Computed values

crystal & space group & case & method & remark & result & expt. \\
\hline
CaTa4O11 & P6322 & on the r2SCAN structure & G₀W₀@PBE & - & calculated band gap Eg 5.3 eV & band gap 4.4 eV (powder) \\
C15 Pt2Ho & - & - & RPBE & - & lattice parameter a 7.725 Å & a = 7.591 Å (diffraction) \\
hexagonal IrSi3 & P63mc, no. 186 & - & SCAN & - & cell volume per atom 15 Å3/atom & volume 13.57 Å³/atom (diffraction) \\
monoclinic InKSe2 & C2/c, no. 15 & - & vdW-DF2 & it relaxed far from the starting structure & lattice parameter a 11.920 Å; lattice parameter b 11.860 Å; length of lattice vector c 15.980 Å; unit cell parameter beta 100.07 deg & - \\
cubic La2O3 & Ia-3, no. 206 & - & r2SCAN+rVV10 & - & cohesive energy per atom 7.12 eV per atom & La2O3 (P-3m1): cohesive energy 7.052 eV per atom (heats of formation) \\
LaNi & Cmcm & - & PET-OMat (a learned potential that was trained on PBE), at its own relaxed structure and not DFT's & - & cell volume per atom 23 Å3/atom & - \\
cubic SiB6 & - & - & r2SCAN+D4 & - & cell volume per atom 10 Å3/atom & volume 10.06 Å³/atom (diffraction) \\
D023 HfAl3 & I4/mmm & - & DFT-LDA & - & lattice parameter a 3.929 Å; length of lattice vector c 16.893 Å & a = 3.988, c = 17.14 Å (powder X-ray diffraction) \\
cubic Cr2ZnO4 & Fd-3m, no. 227 & - & rVV10 & - & lattice parameter a 8.415 Å & a = 8.327 Å (spinel, X-ray diffraction) \\
Ga2SnGeS6 & Fdd2 & - & rVV10 & - & cell volume per atom 24 Å3/atom & volume 23.79 Å³/atom (298 K, diffraction) \\
MnP-type NiSi & - & - & r2SCAN+D4 & - & cell volume per atom 12 Å3/atom & volume 12.10 Å³/atom (diffraction) \\
Tl2BiP2S7 & C2/c & - & HSE06 hybrid DFT & - & calculated smallest direct gap 3.03 eV & - \\
Cu2CoSnS4 & I-42m & - & revPBE+D3 & D3 may have made this false & cell volume per atom 19 Å3/atom & volume 19.63 Å³/atom (diffraction) \\
rhombohedral InO3H3 & R-3, no. 148 & at the r2SCAN geometry & r2SCANh & - & calculated smallest direct gap 4.54 eV & InO3H3 (Im-3): band gap 5.15 eV \\
Mo3Sb7 & Im-3m & - & r2SCAN meta-GGA & - & net spin moment 0.0 μB per atom & - \\
hexagonal Ga3Pr3Ge2O10S3 & P-62c, no. 190 & - & HSE06 hybrid DFT & - & cell volume per atom 16 Å3/atom & - \\
Cs2CdGe3S8 & P212121 & - & revTPSS & - & cell volume per atom 31 Å3/atom & volume 28.32 Å³/atom (293 K, diffraction) \\
Heusler InMnCu2 & - & - & optB88-vdW & - & lattice parameter a 6.192 Å & a = 6.21 Å (L2_1 Heusler) \\
monoclinic Ga3CuK2Se6 & C2/c, no. 15 & - & revTPSS & - & cell volume per atom 27 Å3/atom & volume 26.18 Å³/atom (293 K, diffraction) \\
skutterudite Ru4LaP12 & - & - & B3LYP & - & incompressibility 157 GPa & bulk modulus 172 GPa (powder, high-pressure synchrotron XRD) \\
cubic Gd2O3 & - & - & r2SCAN+D3 & - & lattice parameter a 10.768 Å & a = 10.79 Å \\
orthorhombic NiYSi3 & Cmmm, no. 65 & - & DFT (PBEsol) & - & ΔHf -0.8 eV per atom & - \\
monoclinic KClO3 & - & - & r2SCAN meta-GGA & - & cell volume per atom 17 Å3/atom & volume 17.05 Å³/atom (diffraction) \\
orthorhombic SnCu2Tl2S4 & Ibam, no. 72 & - & HSE06+D3 & - & ΔHf -0.4 eV per atom & - \\